First-principles data

Compound, Symmetry, Method, Remark, Highest-frequency Γ mode without LO–TO splitting [cm^-1], observed
tungsten tetrachloride oxide, "I4, #79", HSE06+D3, D3 may have made this false; without LO-TO splitting, 868, -
tetragonal bismuthyl chloride, -, DFT-r2SCAN, without LO-TO splitting, 487, -
zinc telluride, -, DFT-r2SCAN, without LO-TO splitting, 176, highest zone-centre phonon 176.8 cm⁻¹ (inelastic neutron scattering at room temperature)
zinc monoxide, -, rVV10, without LO-TO splitting, 512, "highest zone-centre phonon 552 cm⁻¹ (the silent B1 mode, at 10 K, by inelastic neutron scattering, on a single crystal)"
chalcopyrite CuGaS2, I-42d, RPBE, without LO-TO splitting, 326, "highest zone-centre phonon 372 cm⁻¹ (chalcopyrite, Raman spectroscopy)"
α-titanium aluminium carbide 312, -, vdW-DF3-opt2, without LO-TO splitting, 665, highest zone-centre phonon 658 cm⁻¹ (Raman scattering)
pyrophanite (MnTiO3), R-3, optB88-vdW, without LO-TO splitting, 628, "highest zone-centre phonon 684 cm⁻¹ (ilmenite, ceramic, 300 K, Raman spectroscopy)"
cubic strontium difluoride, "Fm-3m, #225", revPBE, without LO-TO splitting, 258, "highest zone-centre phonon 383 cm⁻¹ (fluorite, 300 K)"
delafossite copper indium oxide, -, vdW-DF-cx, without LO-TO splitting, 650, "highest zone-centre phonon 678 cm⁻¹ (3-layer polytype, powder, Raman)"
cadmium dichloride, "R-3m, #166", "PET-OMat, harmonic, on a structure that the potential relaxed and DFT didn't", without LO-TO splitting, 206, -
B1 silver monobromide, -, revPBE, without LO-TO splitting, 52, "highest zone-centre phonon 85 cm⁻¹ (25 K, far-infrared reflection)"
perovskite rubidium cobalt trifluoride, -, "PET-OMat, harmonic, on a structure that the potential relaxed and DFT didn't", without LO-TO splitting, 341, highest zone-centre phonon 372.6 cm⁻¹ (infrared reflectivity fit)